First-principles data

| formula | space group | case | theory | remark | highest zone-center phonon [cm-1] | expt. |
|---|---|---|---|---|---|---|
| Ba₂Sn₂O₅S | Pmmm | - | MACE-MPA-0 (machine-learned potential) | without LO-TO splitting | 555 | - |
| PbSnHfRuO6 | F-43m | - | SevenNet-0 (machine-learned potential) | without LO-TO splitting | 780 | - |
| ordered Sc₀.₂₅Ga₀.₅Al₀.₂₅N | Cmmm | in the unit cell of ScIn₂AlN₄ | GGA-PBEsol | without LO-TO splitting | 548 | - |
| InAlO3 | R32 | - | GGA-PBE | without LO-TO splitting | 651 | - |
| hexagonal-diamond Ge | P63/mmc | +3.6% biaxial strain in the (0001) plane | GGA-PBEsol | without LO-TO splitting | 269 | unstrained Ge (4-layer polytype, P63/mmc): highest zone-centre phonon = 299 cm⁻¹ (powder, Raman) |
| GaTe | - | two-dimensional crystal | PET-OMat-S+D3(BJ) (machine-learned potential) | without LO-TO splitting | 280 | - |
| ordered Ta₅Ge₁.₅Si₁.₅ | Fmm2 | - | PET-OMat-S (machine-learned potential) | without LO-TO splitting | 381 | - |
| δ′-LiAl₃ | Pm-3m | - | GGA-PBEsol | without LO-TO splitting | 368 | - |
| VNi3Si8 | Cmmm | - | PET-OMat-S (machine-learned potential) | without LO-TO splitting | 415 | - |
| Be2CGe | P63/mmc | - | PET-OMat-S (machine-learned potential) | doubtful: it relaxed to a cell whose proportions differ from the given one's by over 8%; without LO-TO splitting | 866 | - |
| Li2IrOsO6 | R-3 | - | PET-OMat-S (machine-learned potential) | without LO-TO splitting | 681 | - |
| rutile (TiO₂) | - | (001) in-plane biaxial strain of -0.5% | GGA-PBEsol | without LO-TO splitting | 803 | unstrained TiO2 (rutile, P42/mnm): highest zone-centre phonon = 826 cm⁻¹ (Raman) |
| Sb₄Bi₃I₃ | C2/m | - | PET-OMat-S (machine-learned potential) | without LO-TO splitting | 144 | - |
| ordered In₀.₅Ga₀.₅As₀.₇₅Sb₀.₂₅ | Cm | - | SevenNet-l3i5 (machine-learned potential) | without LO-TO splitting | 220 | - |
| ordered HfNiGe₀.₅Si₀.₅ | Pmn2₁ | - | MACE-MPA-0 (machine-learned potential) | without LO-TO splitting | 357 | - |
| zinc-blende FeN | F-43m | - | GGA-PBE | without LO-TO splitting | 631 | - |
| hcp Ag | P6₃/mmc | (0001) biaxial strain, ε_∥ = -3%, ε_⊥ = 0 | DFT-LDA | without LO-TO splitting | 208 | - |
| CuPt-ordered GaAlAs2 | R3m | -1.5% uniaxial strain along [0001] | GGA-PBE | without LO-TO splitting | 357 | - |
| ordered Hf₀.₅Zr₀.₅N | P-6m2 | - | PET-OMat-S (machine-learned potential) | without LO-TO splitting | 626 | - |
| BaTe2 | I4/mcm | -1% biaxial strain in the (001) plane | GGA-PBE | without LO-TO splitting | 168 | - |
| alpha-NaS | P-62m | under an applied pressure of 0.5 GPa | GGA-PBE | without LO-TO splitting | 462 | NaS (P63/mmc) at ambient pressure: highest zone-centre phonon = 450 cm⁻¹ (powder, Raman) |
| CdSiN₂ | R3m | (0001) in-plane biaxial strain of -1% | PET-MAD-S 1.6 (machine-learned potential) | without LO-TO splitting | 1084 | - |
| TiCoAl₂ | P3m1 | - | SevenNet-l3i5 (machine-learned potential) | doubtful: it relaxed to a cell whose proportions differ from the given one's by over 8%; without LO-TO splitting | 407 | - |
| hcp Co | - | - | PET-OMat-S (machine-learned potential) | without LO-TO splitting | 264 | - |
| YScO3 | R3c | - | GGA-PBEsol | without LO-TO splitting | 640 | - |
| cubic SrTiO3 | Pm-3m | -1% uniaxial strain along [110] | rigid-ion Morse (force field) | without LO-TO splitting | 704 | unstrained SrTiO3 (cubic perovskite, Pm-3m): highest zone-centre phonon = 544 cm⁻¹ (single crystal, 300 K, infrared ellipsometry) |
| VTaSi₄ | C2/m | - | SevenNet-0 (machine-learned potential) | without LO-TO splitting | 333 | - |
| CdZn2Te3 | P3m1 | -2% uniaxial strain along [1-100] | GGA-PBE | without LO-TO splitting | 177 | - |
| Nb₃Mo₃PtAl | R3 | - | SevenNet-l3i5 (machine-learned potential) | without LO-TO splitting | 309 | - |
| Be | P6₃/mmc | (0001) in-plane biaxial strain of +0.8% | PET-MAD-S 1.6 (machine-learned potential) | without LO-TO splitting | 658 | - |
| Ag5CuBi2 | Pmm2 | - | PET-MAD-S 1.6 (machine-learned potential) | without LO-TO splitting | 143 | - |
| ordered MgS₀.₅Te₀.₅ | P3m1 | (11-20) in-plane biaxial strain of +1.2% | PET-OMAD-S (machine-learned potential) | without LO-TO splitting | 331 | - |